Computed values

tetragonal tungsten trioxide in No. 130, (001) biaxial strain, ε = +2% | DFT (PBEsol) | volume 14.0 Å³ per atom [lab value: unstrained WO3 (P4/ncc): volume = 13.74 Å³/atom (diffraction)]
Ag<sub>2</sub>LaSrGe<sub>2</sub> in No. 164 | vdW-DF-cx (remark: doubtful: it relaxed to a cell whose proportions differ from the given one's by over 8%) | volume 24.2 Å³ per atom
rock-salt SrO in Fm-3m, -2.4% biaxial strain in the (110) plane | WC | volume 16.3 Å³ per atom [lab value: unstrained SrO (Fm-3m): volume = 14.99 Å³/atom (diffraction)]
Ru<sub>3</sub>Zr<sub>5</sub> in No. 123 | r²SCAN-L | volume 18.8 Å³ per atom
ordered Sc<sub>0.5</sub>Al<sub>0.5</sub>N in No. 156, (11-20) biaxial strain, ε = +2% | OFR2 | volume 12.6 Å³ per atom
MoNaCsCl<sub>6</sub> in No. 149 | HSE06 hybrid DFT | volume 34.9 Å³ per atom
NaLiSe in P4/nmm | DFT-LDA | volume 18.8 Å³ per atom
AsBi<sub>3</sub>P<sub>2</sub> in No. 8 | vdW-DF3-opt2 | volume 27.8 Å³ per atom
MgCa<sub>2</sub>NAs in No. 123 | PET-OMAD-S (machine-learned potential) | volume 18.8 Å³ per atom
α-GeTe in R3m | SCAN | volume 26.6 Å³ per atom [lab value: GeTe (Fm-3m): volume = 27.27 Å³/atom (diffraction)]
HfGaInZnN<sub>4</sub> in No. 6 | PET-OMAD-S (machine-learned potential) | volume 13.4 Å³ per atom
ordered InSe<sub>0.25</sub>S<sub>0.75</sub> in No. 8 | DFT-LDA | volume 26.0 Å³ per atom